Computed values

With DSH, we obtain for Pb on the Ge site (Pb_Ge) in cubic Ni2GeO4 [Fd-3m] (1/4 substitution) a computed largest gap near E_F of 2.735 eV, a computed ε(lowest unoccupied) − ε(highest occupied) of 2.735 eV, a total magnetization of the cell of 16 Bohr magnetons and a largest on-site spin moment of 1.820 Bohr magnetons. With DD-RSH-CAM, we obtain for a neutral Si antisite on the Mg site (Si_Mg) in cubic Mg6SiO8 [Fm-3m] (supercell of 60 atoms) (remark: doubtful) a computed largest gap near E_F of 4.769 eV. With r2SCAN, we obtain for P substituting for Se in Cd5Se2Te3 [Cm] (1 in 6) a computed largest gap near E_F of 0.976 eV and a computed ε(lowest unoccupied) − ε(highest occupied) of 0.000 eV. As measured, undoped CdSe0.4Te0.6 (alloy) has a band gap of 1.32 eV (minimum of gap versus composition). Calculations on monoclinic SnPt3S4Se4 [Cm] with TM yield a computed largest gap near E_F of 0.315 eV and a computed ε(lowest unoccupied) − ε(highest occupied) of 0.315 eV. Calculations on Ge on the As site (Ge_As) (6-fold site) in orthorhombic Zn4As2Se [Cmcm] (1/8 substitution) with TM yield a computed largest gap near E_F of 0.249 eV and a computed ε(lowest unoccupied) − ε(highest occupied) of 0.000 eV. Calculations on Te on the I site (Te_I) (next to 5 Na and 1 Tl) in orthorhombic Na3TlI4 [Cmmm] (6.25% Te doping) with HSE06 yield a computed largest gap near E_F of 2.492 eV, a computed ε(lowest unoccupied) − ε(highest occupied) of 1.103 eV, a total magnetization of the cell of 1 Bohr magnetons and a largest on-site spin moment of 0.403 Bohr magnetons. Calculations on α-NiMoO4 [C2/m] with LDA+U yield a computed largest gap near E_F of 2.479 eV and a computed ε(lowest unoccupied) − ε(highest occupied) of 2.479 eV. Experimentally, NiMoO4 (C2/m) has a band gap of 2.0 eV. Calculations on a neutral S-site vacancy (V_S) in tavorite-type HFeSO5 (supercell of 32 atoms) with B1WC (remark: not the ground state) yield a computed largest gap near E_F of 0.729 eV, a computed ε(lowest unoccupied) − ε(highest occupied) of 0.373 eV, a total magnetization of the cell of 18 Bohr magnetons and a largest on-site spin moment of 4.113 Bohr magnetons. Calculations on a neutral Br-site vacancy (V_Br) (next to 3 Fr and 3 Rb) in trigonal FrRb2Br3 [P-3m1] (supercell of 24 atoms) with HSE06 yield a computed largest gap near E_F of 4.174 eV, a computed ε(lowest unoccupied) − ε(highest occupied) of 0.184 eV, a total magnetization of the cell of 1 Bohr magnetons and a largest on-site spin moment of 0.029 Bohr magnetons. Calculations on Se on the O site (Se_O) (site 3 of 4) in hexagonal YGaO3 [P6_3cm] (1/18 substitution) with evGW0@r²SCAN yield a computed largest gap near E_F of 4.366 eV and a computed ε(lowest unoccupied) − ε(highest occupied) of 4.366 eV. With PBE0, we obtain for Cu substituting for Ag in AgFeS2 [I-42d] (1 in 16) a computed largest gap near E_F of 2.508 eV, a computed ε(lowest unoccupied) − ε(highest occupied) of 2.508 eV, a total magnetization of the cell of 0.000 Bohr magnetons and a largest on-site spin moment of 3.737 Bohr magnetons. In the lab, AgFeS2 (I-42d) shows a band gap of 0.88 eV (nanostructure, optical measurements on nanowire ensembles). With HISS, we obtain for a neutral O-site vacancy (V_O) (site 3 of 4) in tetragonal Mg7NiO8 [P4/mmm] (supercell of 32 atoms) (remark: doubtful) a computed largest gap near E_F of 1.993 eV. Calculations on Fe on the Co site (Fe_Co) (site 2 of 2) in monoclinic Co3Se4O10Cl2 [C2/m] (1/6 substitution) with HSE06 (remark: doubtful) yield a computed largest gap near E_F of 2.963 eV. With HSE06, we obtain for Si substituting for P (site 3 of 5) in In4Al2P5As [Cm] (1 in 15) a computed largest gap near E_F of 1.657 eV and a computed ε(lowest unoccupied) − ε(highest occupied) of 0.000 eV. With HSE06, we obtain for a neutral Cs-site vacancy (V_Cs) in trigonal Cs2ThCl6 [P-3m1] (supercell of 27 atoms) a computed largest gap near E_F of 6.133 eV, a total magnetization of the cell of 1 Bohr magnetons and a largest on-site spin moment of 0.064 Bohr magnetons. Calculations on Se on the S site (Se_S) (next to 1 Zn) in rhombohedral Zn2In2S5 [R3m] (1/20 substitution) with HISS yield a computed largest gap near E_F of 1.241 eV and a computed ε(lowest unoccupied) − ε(highest occupied) of 1.241 eV. Experiment gives undoped Zn2In2S5 (IIIa, R3m) a band gap of 2.62 eV (300 K, direct, E perpendicular to c, reflection). With LDA, we obtain for a neutral Al-site vacancy (V_Al) (site 3 of 3) in monoclinic Ga3Al3PAs5 [Pm] (supercell of 24 atoms) a computed largest gap near E_F of 0.789 eV and a computed ε(lowest unoccupied) − ε(highest occupied) of 0.000 eV. Calculations on Lu on the vanadium site (Lu_V) in scheelite-type ScVO4 (1/8 substitution) with r²SCAN+D3(BJ)-ATM yield a computed largest gap near E_F of 2.140 eV and a computed ε(lowest unoccupied) − ε(highest occupied) of 0.000 eV. Experimentally, undoped ScVO4 (I41/amd) has an optical gap of 3.49 eV (77 K, lowest band of the luminescence excitation spectrum). Calculations on Bi on the Cd site (Bi_Cd) (site 1 of 3) in monoclinic Cd2ZnTe3 [C2] (8.33% Bi doping) with HSE06 yield a computed largest gap near E_F of 1.373 eV and a computed ε(lowest unoccupied) − ε(highest occupied) of 0.000 eV. With HSE06, we obtain for S substituting for P in Mg2Si2PAs3 [C2] (1 in 4) a computed largest gap near E_F of 1.641 eV and a computed ε(lowest unoccupied) − ε(highest occupied) of 0.000 eV. Calculations on trigonal RbTlZn2Sb2 [P-3m1] with B3LYP yield a computed largest gap near E_F of 1.366 eV and a computed ε(lowest unoccupied) − ε(highest occupied) of 1.366 eV. Calculations on a neutral O-site vacancy (V_O) (site 5 of 5) in monoclinic TaNbO5 [Cc] (supercell of 28 atoms) with WC yield a computed largest gap near E_F of 2.419 eV and a computed ε(lowest unoccupied) − ε(highest occupied) of 0.149 eV. Calculations on Br on the Cl site (Br_Cl) (site 4 of 4) in rhombohedral Li3CuCl4 [R3m] (1/16 substitution) with r2SCAN yield a computed largest gap near E_F of 2.206 eV and a computed ε(lowest unoccupied) − ε(highest occupied) of 2.206 eV. Calculations on a neutral As antisite on the P site (As_P) in orthorhombic Ga3PAs2 [C222_1] (supercell of 24 atoms) with HSE06 yield a computed largest gap near E_F of 1.785 eV and a computed ε(lowest unoccupied) − ε(highest occupied) of 1.785 eV.